Benchmark for KB3H8 (Cmcm)

Volume: calculated: r2SCAN 9.68 Å³/atom | lab: 10.25 Å³/atom (298 K, diffraction)